We ran rSCAN on titanium orthosilicate (TiSiO4) (space group Cmmm) ([100] axis strained uniaxially by -0.75%) and found that its theoretical smallest valence-to-conduction band gap at the same k-point is 1.475 eV.
When Pb2BiNbO6 (space group Amm2) (-2% biaxial strain in the (010) plane) is calculated with DFT-r2SCAN, the theoretical smallest valence-to-conduction band gap at the same k-point is 2.333 eV.
We ran GW (G₀W₀@PBE) on AlN2Sc (space group P3m1) and found that its theoretical smallest valence-to-conduction band gap at the same k-point is 4.484 eV.
Measurements on BN (hexagonal layered, P63/mmc) find a smallest direct gap of 6.36 eV (film, 300 K, photocurrent excitation spectroscopy). We ran DFT-HSE06 on w-boron nitride and found that its theoretical smallest valence-to-conduction band gap at the same k-point is 9.907 eV.